Simulation summary

CaMgAgAu in F$\bar{4}$3m, no. 216 | r2SCAN | formation energy: -0.47 eV per atom
niobium triiodide (NbI$_{3}$) in Pmmn, no. 59 | r2SCAN+D4 | formation energy: -0.62 eV per atom
KAgCuO4 in C2/m | r2SCAN | formation energy: -0.53 eV per atom
Rb$_{2}$TlAuS$_{2}$ in C2, no. 5 | r2SCAN+rVV10 | formation energy: -0.82 eV per atom
La$_{6}$MgInC$_{2}$ in Pmc2$_{1}$, no. 26 | r2SCAN+rVV10 | formation energy: -0.29 eV per atom
Mg(OH)2·H2O in P1 | r2SCAN+D3 | formation energy: -1.55 eV per atom
Sr2Fe3O6I in Fmm2 | r2SCAN | formation energy: -2.11 eV per atom
Li2GeO3 in C2/m | r2SCAN | formation energy: -2.13 eV per atom
iron monosilicide (FeSi) in P2$_{1}$/c, no. 14, no spin | r2SCAN | formation energy: -0.18 eV per atom [experiment: FeSi (P213): formation enthalpy = -18.8 kcal/mol (293 K, aluminium solution calorimetry)]
Sr$_{3}$Ti$_{2}$Nb$_{4}$O$_{11}$ in P4/mmm, no. 123 | r2SCAN | formation energy: -2.86 eV per atom
NiSbTe in P2$_{1}$3, no. 198 | r2SCAN | formation energy: -0.20 eV per atom
Li$_{2}$NiO$_{2}$F in C2/m, no. 12 | r2SCAN+U | formation energy: -2.06 eV per atom
TiCrH$_{4}$ in R$\bar{3}$m, no. 166, no spin | r2SCAN | formation energy: -0.18 eV per atom
Y2Be2O5 in Cc | r2SCAN | formation energy: -3.40 eV per atom
CdNiCo3O8 in R-3m | r2SCAN+U | formation energy: -1.01 eV per atom
BaSiB$_{2}$O$_{6}$ in P2$_{1}$/c, no. 14 | r2SCAN | formation energy: -2.94 eV per atom
CaMn3Fe3P4 in P-6m2 | r2SCAN | formation energy: -0.58 eV per atom
CeHfO$_{4}$ in P$\bar{4}$m2, no. 115 | r2SCAN | formation energy: -3.66 eV per atom
MnCoGe in P-62m | r2SCAN | formation energy: -0.24 eV per atom
Ba2TiSi2O7Te in P4bm | r2SCAN+U | formation energy: -3.02 eV per atom
Rb$_{2}$Mn$_{3}$Se$_{4}$ in Ibam, no. 72 | r2SCAN+rVV10 | formation energy: -1.20 eV per atom
BaYFe$_{4}$O$_{7}$ in F$\bar{4}$3m, no. 216 | r2SCAN | formation energy: -2.12 eV per atom
double perovskite strontium aluminum tantalate in Fm$\bar{3}$m, no. 225 | r2SCAN | formation energy: -3.38 eV per atom
KTeF$_{7}$ in Cmcm, no. 63 | r2SCAN | formation energy: -2.34 eV per atom
CsSb$_{2}$F$_{11}$ in P2$_{1}$/c, no. 14 | r2SCAN+rVV10 | formation energy: -2.68 eV per atom
V$_{5}$CAs$_{3}$ in P6$_{3}$/mcm, no. 193 | PBE | formation energy: -0.45 eV per atom
nickel diphosphide (NiP$_{2}$) in P$\bar{1}$, no. 2 | r2SCAN | formation energy: -0.32 eV per atom [experiment: NiP2 (C2/c): formation enthalpy = -129 kJ/mol (powder, thermochemical tables)]
Cr$_{5}$ReB$_{3}$ in Ima2, no. 46 | r2SCAN | formation energy: -0.24 eV per atom
Rb$_{34}$Sr$_{7}$S$_{24}$ in P1, no. 1 | r2SCAN | formation energy: -1.44 eV per atom
chalcopyrite copper iron sulfide | PBE | formation energy: -0.38 eV per atom [experiment: formation enthalpy = -194.9 kJ/mol (chalcopyrite, 298.15 K)]
Ta$_{3}$Tc$_{3}$BP$_{2}$ in P$\bar{6}$2m, no. 189 | r2SCAN | formation energy: -0.70 eV per atom
MnSeO4 in I-4 | r2SCAN+U | formation energy: -1.23 eV per atom